Calculated properties

## Sc3RhGa3Ge2 (P-62m)
r2SCAN results
average volume per atom: 17.2 Å3/atom

## InHfF5 (Immm)
r2SCAN+rVV10 results
average volume per atom: 16.4 Å3/atom

## CsPH2Cl8 (P-1)
r2SCAN+rVV10 results
average volume per atom: 24.0 Å3/atom

## SrPdAl4 (Cmcm)
r2SCAN results
average volume per atom: 19.8 Å3/atom

## Cu2Si (P-62m)
r2SCAN results
average volume per atom: 12.0 Å3/atom

## C15H26O3S (P1)
r2SCAN+rVV10 results
average volume per atom: 7.9 Å3/atom
experimental value: volume 8.56 Å³/atom (293 K, diffraction)

## ordered ZnIn0.5Al0.5 (R-3m)
r2SCAN results
average volume per atom: 18.0 Å3/atom

## Sc6SnS4 (Cmcm)
r2SCAN results
average volume per atom: 19.4 Å3/atom

## C12H30I4N2 (C2/m)
r2SCAN+rVV10 results
average volume per atom: 11.1 Å3/atom
experimental value: volume 11.72 Å³/atom (295 K, diffraction)

## K2Co(SeO3)2 (C2/m)
r2SCAN+U results
average volume per atom: 14.8 Å3/atom

## C6H4BF3O2 (P-1)
r2SCAN+rVV10 results
average volume per atom: 9.9 Å3/atom
experimental value: volume 10.63 Å³/atom (100 K, diffraction)

## CsBaHg4 (P6/mmm)
r2SCAN results
average volume per atom: 36.6 Å3/atom